DFT results

With SevenNet-l3i5 (machine-learned potential), we obtain for HfSnO4 [Pmma] an E_form of -2.3 eV per atom. Calculations on ZrGe3O8 [P2/m] with LDA (remark: doubtful: it includes the strain energy of another functional's geometry) yield an E_form of -2.4 eV per atom. With PBEsol, we obtain for Mg3ZnGe4O12 [C2] an E_form of -2.1 eV per atom. In the lab, PtGe (Pnma) shows a formation enthalpy of -90.79 kJ/mol (direct synthesis calorimetry). Calculations on MnP-type platinum monogermanide [Pnma] with LAK (remark: doubtful: it includes the strain energy of another functional's geometry) yield an E_form of -0.4 eV per atom. Calculations on PaC2 [I4/mmm] with LDA (remark: doubtful: it includes the strain energy of another functional's geometry) yield an E_form of -0.3 eV per atom. With SevenNet-l3i5+D3(BJ) (machine-learned potential), we obtain for GeSn2N4 [Pm] an E_form of 0.1 eV per atom. Calculations on MoCr2Ge6 [C222] with PBE yield an E_form of 0.0 eV per atom. With r²SCAN, we obtain for Sb3Ga3P2As4 [Cm] (remark: doubtful: it includes the strain energy of another functional's geometry) an E_form of -0.1 eV per atom. With LDA, we obtain for SrCu2S2 [I4/mmm] (remark: doubtful: it includes the strain energy of another functional's geometry) an E_form of -1.0 eV per atom. With WC, we obtain for a free-standing 2D crystal of ZrSn2Se5S (remark: doubtful: it includes the strain energy of another functional's geometry) an E_form of -0.7 eV per atom. With AM05, we obtain for TiGe3N4O2 [P1] (remark: doubtful: it includes the strain energy of another functional's geometry) an E_form of -1.0 eV per atom. Calculations on TaNbWSe2S4 [Cm] with SevenNet-l3i5 (machine-learned potential) (remark: doubtful: it includes the strain energy of another functional's geometry) yield an E_form of -0.9 eV per atom. Calculations on Cd2SnO4 (cadmium orthostannate) [Pbam] with PBEsol yield an E_form of -1.4 eV per atom. With PET-OMat-S (machine-learned potential), we obtain for TaTe4 (tantalum tetratelluride) [P4/mcc] an E_form of -0.3 eV per atom. Calculations on Heusler LiPd2Ga [Fm-3m] with PBEsol yield an E_form of -0.7 eV per atom. With PBE, we obtain for Ta3Co3Ge2Si [P-62m] (remark: doubtful: it includes the strain energy of another functional's geometry) an E_form of -0.4 eV per atom.